Within r2SCAN+rVV10, ordered InSb0.5As0.5 (I-42d, no. 122) is found to have a bulk modulus of 52 GPa.
Within Boltzmann equation in r2SCAN, with Pb's mass set to 118.7, Ca3Pb2Ga2SiO12 (I41/acd, no. 142) (temperature: 300, mass of: Pb, mass: 118.7) is found to have a coherence fraction κC/(κP + κC) at 300 K from r2SCAN BTE calculations with one element's mass modified of 19.68 %, a relative weight of four-phonon processes in the scattering of heat-conducting phonons at 300 K after changing the mass of one atomic species (r2SCAN Boltzmann transport) of 4.5 %, a Λ50 at 300 K (phonon BTE, r2SCAN, mass of one element changed) of 43.3 nm, a r2SCAN phonon thermal conductivity in the a direction at 300 K from Boltzmann transport theory with one element's mass artificially altered of 3.66 W/(m K), a κL along b at 300 K (r2SCAN, phonon BTE, modified mass for one element) of 3.66 W/(m K) and a c-axis lattice thermal conductivity at 300 K from the Boltzmann transport equation in r2SCAN with the atomic mass of one element altered of 4.40 W/(m K).
Within Boltzmann equation in r2SCAN, with Zn's mass set to 161, spinel ZnAl2Se4 (temperature: 300, mass of: Zn, mass: 161.0) is found to have a coherence fraction κC/(κP + κC) at 300 K from r2SCAN BTE calculations with one element's mass modified of 5.94 %, a relative weight of four-phonon processes in the scattering of heat-conducting phonons at 300 K after changing the mass of one atomic species (r2SCAN Boltzmann transport) of 5.7 %, a Λ50 at 300 K (phonon BTE, r2SCAN, mass of one element changed) of 109.9 nm, a r2SCAN phonon thermal conductivity in the a direction at 300 K from Boltzmann transport theory with one element's mass artificially altered of 6.11 W/(m K), a κL along b at 300 K (r2SCAN, phonon BTE, modified mass for one element) of 6.11 W/(m K) and a c-axis lattice thermal conductivity at 300 K from the Boltzmann transport equation in r2SCAN with the atomic mass of one element altered of 6.11 W/(m K).
As measured, BaCa2Si3O9 (P-1) has a volume of 13.27 Å³/atom (diffraction). Within r2SCAN, BaCa2Si3O9 (P-1, no. 2) is found to have a volume of 13.3 Å3/atom.
Within an independent-particle absorption spectrum (r2SCAN, shifted to HSE06's gap), Sr2Ti3O8 (C2/m, no. 12) (gap: HSE06, wavelength: 589, thickness: 500) is found to have a calculated energy of the absorption threshold above the fundamental gap of 0.22 eV, a real part of the complex refractive index at 589 nm of 2.09 and a birefringence (λ = 589 nm) of 0.139.
Within r2SCAN, Cu2GeS3 (Imm2) is found to have a bulk modulus of 82 GPa.
Within r2SCAN, Y7In3N2 (Cmmm, no. 65) is found to have a volume of 23.2 Å3/atom.
scheelite-type SrMoO4 (I41/a) was studied in r2SCAN, where its net magnetic moment μ equals 0.00 μB per atom.
GaS2 (P-1) (temperature: 300, bands: hse06, doping: 19) was studied in r2SCAN's bands fitted to HSE06's (with spin-orbit coupling), where its Eg used (HSE06+SOC, < 0 for band overlap) equals 2.15 eV.
Within r2SCAN, YPd5Sn (P4/mmm) is found to have a net magnetic moment μ of 0.00 μB per atom.
Within an optimally tuned hybrid (PBE-based), MgSc2Te4 (Fd-3m) is found to have a short-range HFX fraction αSR (tuned) of 36.6 % and a spread of the Wannier function used for tuning of 3.17 Å².
Within r2SCAN, Ta6Zn7 (R-3m, no. 166) is found to have a formation enthalpy of -0.15 eV atom⁻¹.